DFT results

EAM (force field) gives AuAl (space group P-6m2) a min. optical phonon freq. at Γ (imag. as negative) of 198.2 cm-1.
v2-sregTM gives La2Ir2Ni (space group Immm) (+1.5% isotropic strain within the (001) plane) a mean density of states in a window of roughly ±0.2 eV centred on EF of 0.508 states/eV per atom.
PBEsol gives Al2B3N5 (space group Imm2) (+2% biaxial strain in the (001) plane) an energy relative to the unstrained structure of 9.220 meV atom⁻¹ and an average in-plane stress (σxx + σyy)/2 (tensile > 0) of 9.720 GPa.
PBEsol gives CsK3BeBi2 (space group R3m) a formation energy from the elements of -0.25 eV atom⁻¹.
PET-OMAD-S (machine-learned potential) gives ZrSn2Ga (space group I4/mmm) a formation energy from the elements of -0.35 eV atom⁻¹.
TM gives SrGdO4 (space group Cm) (remark: doubtful: the cells may be in different spin or electronic states, so their differences needn't come from the stated change) a mean density of states in a window of roughly ±0.2 eV centred on EF of 0.509 states/eV per atom.
r2SCAN+SOC gives Y4Pt3Pd (space group P4/mmm) a calculated energy band gap of 0.00 eV.
r2SCAN gives SrAg2PbCl6 (space group R-3) (remark: without LO-TO splitting) a highest phonon wavenumber at q = 0 (without LO–TO splitting) of 228 cm-1.
r2SCAN predicts that La3NOSeS (space group Cm) has a formation energy from the elements of -2.62 eV atom⁻¹.
HSE06 gives Fr2Mn2Br5Cl (space group Amm2) (remark: not the ground state) a ρ_calc of 4.718 g cm⁻³, an average nearest-neighbor distance ⟨dNN⟩ of 2.890 Å, an a-axis length of 6.575 Å, a lattice parameter b of 7.836 Å, a c of 13.54 Å and an average nearest-neighbor distance around Cl (CN = 2) of 2.526 Å.
LDA gives CsTiO6Cl (space group P312) (-2.4% biaxial strain in the (0001) plane) a calculated energy band gap of 1.34 eV.
PET-OMat-S (machine-learned potential) predicts that Sc2SbTe (space group P4/mmm) has a formation energy from the elements of -1.04 eV atom⁻¹.
LDA gives B2AsN (space group P-4m2) a min. optical phonon freq. at Γ (imag. as negative) of 312.4 cm-1.
RS-DDH predicts that AgScSe2 (space group R-3m) has a calculated energy band gap of 1.90 eV.
r2SCAN gives Heusler Co2MnGa (ε_[110] = +0.8%, uniaxial) (remark: without LO-TO splitting) a highest phonon wavenumber at q = 0 (without LO–TO splitting) of 278 cm-1. In experiments on Co2MnGa (Fm-3m), the highest zone-centre phonon is 260 cm⁻¹ (film, room-temperature infrared reflectance and transmittance).
MS2 predicts that NaAlS2 (space group R3m) has a hole effective mass mh* harmonically averaged over directions of 0.799 m_e.